crystal	symmetry	system	method	remark	result	experimental value
orthorhombic AlAs₃In₄Sb₂	Imm2	-	r²SCAN+D4	-	calculated smallest direct gap 0.170 eV	-
orthorhombic Pb₅Se₇Sn₂	Immm	Immm-type order, 29% pairs of dissimilar atoms	HSE06 hybrid DFT	-	calculated smallest direct gap 0.400 eV	-
rhombohedral As₂CdK₄	R3̄m	-	evGW@r²SCAN	-	calculated smallest direct gap 1.996 eV	-
Mg3BN3	P4/mmm	-	sX-LDA	-	calculated smallest direct gap 0.919 eV	-
monoclinic C₁₆H₁₂O₂	P2₁	-	HSE06+D3	-	calculated smallest direct gap 3.725 eV; hole mass (harmonic mean over directions) 3.955 m_e	-
orthorhombic Ca₂O₄Sn	Fddd	-	HSE06 hybrid DFT	-	calculated smallest direct gap 4.013 eV; median energy of the optical transitions 10.09 eV	Ca2O4Sn (Pbam): band gap = 5.05 eV
triclinic C₁₆H₁₂N₂O₈PtS₄	P1̄	at 2 gigapascals	r²SCAN+rVV10	-	calculated smallest direct gap 1.346 eV	-
triclinic C₄H₅F₃O₃	P1̄	at 6 gigapascals	r²SCAN+D4	-	calculated smallest direct gap 5.358 eV	-
rhombohedral HfO₃Pb	R3̄	-	PBE0-1/3	-	calculated smallest direct gap 6.172 eV	HfO3Pb (perovskite, Pbam): band gap = 3.4 eV (optical measurement)
α-PbO2-type SnO2	Pbcn	-4.5% biaxial strain in the (100) plane	DSH	-	calculated smallest direct gap 4.293 eV; median energy of the optical transitions 12.49 eV	SnO2 (Pbcn): band gap = 3.74 eV (film, optical transmission)
monoclinic GeN₈Si₂Sn₃	Cm	-	HSE06 hybrid DFT	-	calculated smallest direct gap 2.402 eV; hole mass (harmonic mean over directions) 0.697 m_e	-
tetragonal AgAlTe₄Zn₂	I4̄2m	-	MS-PBEl	-	calculated smallest direct gap 1.321 eV	-
MgCd3Te4	P-43m	-	BLYP	-	calculated smallest direct gap 1.123 eV	-
monoclinic Hg₅S₈Zn₃	Pm	-	HSE06 hybrid DFT	-	calculated smallest direct gap 1.213 eV	-
rhombohedral Al₈As₃Sb₅	R3m	R3m-type order, 38% pairs of dissimilar atoms	DFT (PBEsol)	-	calculated smallest direct gap 0.324 eV	-
rhombohedral CsCuF₆	R3̄	+1% isotropic strain within the (101̄0) plane	AM05	-	calculated smallest direct gap 0.726 eV	-
tetragonal S₂SeZn₃	P4̄m2	-	PBEsol0	-	calculated smallest direct gap 3.393 eV	-
rhombohedral CdGa₄Sb₄Se	R3m	-1.6% isotropic strain within the (0001) plane	r2SCAN meta-GGA	-	calculated smallest direct gap 0.417 eV	-
orthorhombic AgAsNa₂S₄	Pmn2₁	-	HSE03	-	calculated smallest direct gap 2.504 eV	-
triclinic AuO₆Sc₃	P1̄	-	HSE06 hybrid DFT	-	calculated smallest direct gap 3.641 eV	-
monoclinic C₈H₄N₂	P2₁/c	at 1.5 gigapascals	SCAN0	-	calculated smallest direct gap 4.918 eV	-
monoclinic BaBiO3	C2/m	-	DFT (PBEsol)	doubtful: the gap is so narrow that the bands may be crossed or inverted	calculated smallest direct gap 0.923 eV	-
tetragonal Li₂RbTe₂Tl	P4mm	lattice fixed to that of CsRbLi₂Te₂	ωB97X	-	calculated smallest direct gap 6.240 eV	-
monoclinic Cu₂Ga₂S₅Zn	Cm	-1.2% isotropic strain within the (010) plane	DFT (PBEsol)	-	calculated smallest direct gap 0.547 eV	-
rhombohedral C₆H₁₂N₃OP	R3m	-	MS1	-	calculated smallest direct gap 4.825 eV	-
rhombohedral CdPb₃Se₂Te₂	R3m	-	HSE06 hybrid DFT	-	calculated smallest direct gap 1.130 eV	-
Al2Se3	Pna21	-1.6% uniaxial strain along [100]	evGW0@r²SCAN	-	calculated smallest direct gap 2.195 eV	unstrained Al2Se3 (wurtzite, P63mc): band gap = 3.1 eV (298 K)
A-type O₃Y₂	-	-	PBEsol0	-	calculated smallest direct gap 6.690 eV	O3Y2 (Ia-3): band gap = 5.6 eV (approximate value)
trigonal AgAlS₂	P3m1	under uniaxial strain of +1% in the [112̄0] direction	HSE06 hybrid DFT	-	calculated smallest direct gap 2.962 eV; energy relative to the unstrained cell 0.583 meV/atom; uniaxial stress, positive in tension 1.024 GPa	unstrained AgAlS2 (chalcopyrite, I-42d): band gap = 3.13 eV
hexagonal CsGeSb	P6₃mc	-	r²SCAN0	-	calculated smallest direct gap 1.223 eV	-
monoclinic CdClI	C2/m	-	DD-PBE0	-	calculated smallest direct gap 4.176 eV	-
monoclinic InSe	C2/m	-	optPBE-vdW	doubtful: the k-points may have missed a band edge, or a crossing of bands	calculated smallest direct gap 1.163 eV	InSe (rhombohedral, R3m): smallest direct gap = 1.35 eV